wolframite-type NbScO4 (space group P2/c) by HSE12s => calculated electronic band gap 5.52 eV; vs observed: band gap = 4.8 eV (monoclinic wolframite-type, powder, UV-vis diffuse reflectance)